DFT-PBEsol run on alpha-Ta5Si3 in I4/mcm, -0.5% biaxial strain in the (110) plane finished: volume per atom = 15.6 Å³/atom; vs experimental value: unstrained Ta5Si3 (I4/mcm): volume 15.44 Å³/atom (diffraction)
DFT-PBEsol run on AlBiO3 in #167, at 2 GPa finished: length of lattice vector a = 5.343 Å, cell parameter along the c axis = 12.88 Å, crystal density = 8.886 g/cm3, ⟨dNN⟩ = 1.996 Å, Bi-site bond length averaged over the 12 nearest neighbours = 2.666 Å; vs experimental value: AlBiO3 (perovskite, R3c) at ambient pressure: density 8.201 g/cm³ (from unit-cell volume)
GFN1-xTB (tight binding) run on In3PAs2 in #156, -2% uniaxial strain along [0001] finished: lowest Γ-point phonon frequency excluding acoustic modes (imaginary reported as negative) = 15.74 1/cm
PBE+D3(BJ) run on ZnBeSeTe in #25, +3.6% biaxial strain in the (100) plane finished: strain energy per atom = 10.94 meV atom⁻¹, ⟨σ∥⟩ (tension positive) = 2.069 GPa
DFT-PBE run on MnNiGeSn in #216 finished: ΔEf = 0.30 eV atom⁻¹
DFT-PBE run on Ti2PbBaO6 in #25 finished: volume per atom = 14.0 Å³/atom
DFT-PBE run on CaCO3 (calcium carbonate) in #62, +2% biaxial strain in the (010) plane finished: calculated smallest valence-to-conduction band gap at the same k-point = 4.640 eV
PET-OMat-S (machine-learned potential) run on Al4CuCo in #166 finished: volume per atom = 15.6 Å³/atom
DFT (LDA) run on GeReS2Se2 in #156 finished: net spin moment = 0.10 μB/atom
PET-MAD-S 1.6 (machine-learned potential) run on ordered In0.25Al0.75N in #156, on the lattice of InGa3N4 (remark: without LO-TO splitting) finished: maximum zone-center phonon frequency (no LO-TO splitting) = 769 1/cm
DFT (LDA) run on ZnSnS2 in #160, on the lattice of SnZnSe2 finished: calculated smallest valence-to-conduction band gap at the same k-point = 1.112 eV
DFT (r2SCAN) run on MoHfSi2C4 in #156, -2% biaxial strain in the (0001) plane finished: length of lattice vector a = 3.159 Å, cell parameter along the c axis = 11.09 Å, crystal density = 6.561 g/cm3, ⟨dNN⟩ = 1.935 Å, minimum first-shell distance around Hf = 2.065 Å, maximum first-shell bond length around hafnium = 2.232 Å
PBE+U run on Sr5Ti4CrO15 in Cmmm finished: length of lattice vector a = 5.573 Å, cell length b = 27.85 Å, cell parameter along the c axis = 3.920 Å
DFT (r2SCAN) run on LaNbO4 (lanthanum niobate) in #115 finished: lowest Γ-point phonon frequency excluding acoustic modes (imaginary reported as negative) = -238.7 1/cm
DFT-PBEsol run on SnSTe in #216, on the lattice of MoSTe finished: longitudinal sound speed in the polycrystalline material = 4.278 km/s, shear sound speed (polycrystalline) = 1.558 km/s, Debye temperature (elastic) = 188.8 K
MACE-MPA-0 (machine-learned potential) run on Ga2InScO6 in #8 finished: bulk elastic modulus = 122 GPa
revPBE run on Mn2LaSi2 in #139, +3% biaxial strain in the (001) plane finished: DOS within ~0.2 eV of EF = 0.609 states/eV per atom, DOS spin polarization near EF = -24.98 %, maximum local spin moment = 1.893 Bohr magnetons; vs experimental value: unstrained Mn2LaSi2 (I4/mmm): ordered moment 2.4 μB (for Mn, 2 K, neutron diffraction)
DFT-PBEsol run on AlGaSc2N4 in #156 finished: volume per atom = 12.5 Å³/atom
DFT-PBEsol run on Co8Ta3Ti in #115 finished: ΔEf = -0.28 eV atom⁻¹
DFT-PBEsol run on SnCP2H5I3 in #38 (remark: doubtful: it includes the strain energy of another functional's geometry) finished: ΔEf = 0.01 eV atom⁻¹
DFT-PBEsol run on Ta3CN2 in #38, +2.4% uniaxial strain along [100] (remark: doubtful: the average over energy may be far from the value at the Fermi level itself, and can even change the other way) finished: DOS within ~0.2 eV of EF = 0.227 states/eV per atom
DFT-PBEsol run on α-calcium pentafluoroaluminate, +4.5% shear strain between [001] and [010] finished: calculated energy gap = 7.02 eV
DFT-PBE run on MnAuAs in #129 (remark: not the ground state) finished: maximum local spin moment = 3.533 Bohr magnetons
DFT (r2SCAN) run on Ta3VO10 in Pm finished: length of lattice vector a = 3.893 Å, cell length b = 3.790 Å, cell parameter along the c axis = 12.73 Å, crystal density = 6.665 g/cm3, ⟨dNN⟩ = 1.849 Å, angle between the a and c axes of the conventional cell = 90.11 deg
DFT-PBEsol run on C-type scandia finished: volume per atom = 11.7 Å³/atom; vs experimental value: volume 11.89 Å³/atom (296 K, diffraction)
MACE-MPA-0 (machine-learned potential) run on MgSrS2 in #123 finished: volume per atom = 23.5 Å³/atom
DFT (LDA) run on TiSi2C3 in #156 finished: DOS within ~0.2 eV of EF = 0.342 states/eV per atom
DFT-PBEsol run on Ba3SrMo4O16 in P1 (remark: doubtful) finished: average electron effective mass = 2.41 m₀
DFT-PBEsol run on NiPd2RuSi4 in #6 finished: minimum first-shell distance around Ni = 2.323 Å, maximum first-shell bond length around nickel = 2.426 Å
DFT (LDA) run on ZnCaO2 in #156, -1.5% biaxial strain in the (11-20) plane (remark: without LO-TO splitting) finished: maximum zone-center phonon frequency (no LO-TO splitting) = 541 1/cm
DFT (LDA) run on In3Sn2 in Fmmm, +1.6% biaxial strain in the (001) plane finished: DOS within ~0.2 eV of EF = 0.496 states/eV per atom, ⟨σ∥⟩ (tension positive) = 0.440 GPa
PET-OMAD-S (machine-learned potential) run on SnPbTe2 in #166 (remark: without LO-TO splitting) finished: maximum zone-center phonon frequency (no LO-TO splitting) = 109 1/cm; vs experimental value: Pb0.5Sn0.5Te (alloy, cubic rocksalt, Fm-3m): highest zone-centre phonon 41.13 cm⁻¹ (300 K, inelastic neutron scattering)